DFT results

Measurements on Mn5SiC (Cmc21) find an ordered moment of 2.42 μB (for Mn, the largest of six sites, at 4 K, by neutron diffraction, on a powder) and a net moment of 0.3 μB/atom (at 3 K, by magnetisation measurements, on a powder). DFT (r2SCAN) predicts that Mn$_{5}$SiC (space group Cmcm, No. 63) has a maximum atomic magnetic moment μ$_{max}$ of 3.68 Bohr magnetons, a saturation magnetization of 0.80 T, a magnitude of the spin polarization at the Fermi level of 24 % and an energy of the lowest non-ferromagnetic order relative to the ferromagnetic state of -121 meV per magnetic atom.
r²SCAN+U gives Nd3FeO6 (neodymium iron oxide) (space group #36) (remark: 4f moments left out) a maximum atomic magnetic moment μ$_{max}$ of 3.74 Bohr magnetons, a saturation magnetization of 0.39 T and an energy of the lowest non-ferromagnetic order relative to the ferromagnetic state of 1 meV per magnetic atom.
r²SCAN+rVV10 gives CaNa$_{2}$Sb$_{2}$ (space group P4/mbm, No. 127) a cell volume per atom of 31 Å^3/atom.
r²SCAN+rVV10 predicts that Cs2PuO2Cl4 (space group C2/m) has a volumetric mass density of 4.47 g/cm³, an E$_{hull}$ (compound itself excluded from the hull) of -62 meV atom⁻¹ and a cohesive energy of 4.18 eV/atom.
r²SCAN+U gives TiCrO$_{3}$ (space group P2/m, No. 10) a maximum atomic magnetic moment μ$_{max}$ of 2.95 Bohr magnetons, a saturation magnetization of 0.00 T and an energy of the lowest non-ferromagnetic order relative to the ferromagnetic state of -222.3 meV per magnetic atom.
hybrid DFT (HSE06) gives MnCN$_{2}$ (space group P6$_{3}$/mmc, No. 194) a computed direct band gap of 3.80 eV.
DFT (r2SCAN) predicts that IrOsY (space group Imma, No. 74) has a modulus of elasticity in shear of 70 GPa and an E of 190 GPa.
hybrid DFT (HSE06) predicts that Y2Th2O7 (space group R-3m) has a computed band gap of 5.7 eV.